We ran hybrid DFT (HSE06) on AlTaO4 (I4_1md, #109) and found that its computed min. direct gap is 4.31 eV, its computed electronic band gap E_g with SOC included is 4.29 eV and its computed lowest direct energy gap with spin–orbit effects is 4.29 eV. We ran hybrid DFT (HSE06) on K3MgCd2Cl9 (P-3m1, #164) and found that its computed min. direct gap is 4.23 eV and its computed electronic band gap E_g with SOC included is 4.16 eV. We ran hybrid DFT (HSE06) on LiMgHgBi (F-43m, #216) and found that its computed min. direct gap is 0.14 eV and its computed electronic band gap E_g with SOC included is 0.00 eV. We ran hybrid DFT (HSE06) on Cs2KAlCl6 (Fm-3m, #225) and found that its computed min. direct gap is 6.22 eV and its computed electronic band gap E_g with SOC included is 6.19 eV. We ran hybrid DFT (HSE06) on Mn3OF8 (Cc) and found that its computed min. direct gap is 2.54 eV. We ran hybrid DFT (HSE06) on C22H14Cl2F4N6O2Zn (C2, #5) and found that its computed min. direct gap is 3.33 eV and its computed electronic band gap E_g with SOC included is 3.29 eV. When Ba4ZrN4 (P-1) is calculated with hybrid DFT (HSE06), the computed min. direct gap is 1.85 eV and the computed electronic band gap E_g with SOC included is 1.84 eV. We ran hybrid DFT (HSE06) on AlSiP (P3m1, #156) and found that its computed min. direct gap is 2.65 eV and its computed electronic band gap E_g with SOC included is 1.63 eV. We ran hybrid DFT (HSE06) on LiInThCl6 (P-31c, #163) and found that its computed min. direct gap is 4.51 eV, its computed electronic band gap E_g with SOC included is 4.26 eV and its computed lowest direct energy gap with spin–orbit effects is 4.43 eV. We ran hybrid DFT (HSE06) on CaCu3Fe2Sb2O12 (Pn-3, #201) and found that its computed min. direct gap is 3.30 eV and its computed electronic band gap E_g with SOC included is 3.19 eV. When SrGeO3 (P2_1/c, #14) is calculated with hybrid DFT (HSE06), the computed min. direct gap is 5.19 eV and the computed electronic band gap E_g with SOC included is 5.19 eV. In the lab, SrGeO3 (cubic perovskite, Pm-3m) shows a smallest direct gap of 3.5 eV and a band gap of 2.7 eV. When BaTi6O13 (P-1, #2) is calculated with GW (G0W0 from r²SCAN), the computed min. direct gap is 4.52 eV, the QP weight at the VBM is 0.73, the quasiparticle weight at the conduction band minimum is 0.74, the computed electronic band gap E_g with SOC included is 4.48 eV and the computed lowest direct energy gap with spin–orbit effects is 4.52 eV.